CrH$_3$ in Pm$\bar{3}$n; DFT (PBE); V/N: 5.1 Å³/atom
MoBrCl$_2$ in Cmcm; r2SCAN+U+rVV10; formation energy: -1.13 eV per atom
Ta$_2$Co in Pnma; DFT (PBE); crystallographic density D$_x$: 14.86 g/cm³; decomposition energy (negative if stable): 180 meV atom⁻¹; cohesive energy per atom: 7.17 eV per atom; electronic density of states at the Fermi level N(E$_F$): 1.01 per eV per atom
LiFe$_5$O$_8$ in P1; r2SCAN meta-GGA; V/N: 13.2 Å³/atom [lab value: LiFe5O8 (P4332): volume 10.32 Å³/atom (diffraction)]
Cs2MoI3Br3 in Amm2; r2SCAN+rVV10; crystallographic density D$_x$: 4.63 g/cm³; decomposition energy (negative if stable): 56 meV atom⁻¹; cohesive energy per atom: 2.97 eV per atom
Gd$_3$Pt$_4$Si$_4$ in Immm; r2SCAN meta-GGA (remark: the magnetic order is undecided); net magnetization: 0.00 μ_B/atom
LiSr2Mg in Pm-3m; r2SCAN meta-GGA; V/N: 38.0 Å³/atom
LiPb2O2Br in Pmmn; r2SCAN meta-GGA; formation energy: -1.43 eV per atom
CoPtO$_3$ in Cmmm; r2SCAN+U; V/N: 11.0 Å³/atom
Ti3V2F15 in P2/m; r2SCAN+U; calculated band gap: 0.43 eV
BaCr2O3I in P21/m; r2SCAN+rVV10; crystallographic density D$_x$: 5.71 g/cm³; decomposition energy (negative if stable): 165 meV atom⁻¹; cohesive energy per atom: 5.03 eV per atom; electronic density of states at the Fermi level N(E$_F$): 0.10 per eV per atom
Sb2SeS2 in P21; r2SCAN meta-GGA; crystallographic density D$_x$: 4.17 g/cm³; decomposition energy (negative if stable): 27 meV atom⁻¹; cohesive energy per atom: 2.98 eV per atom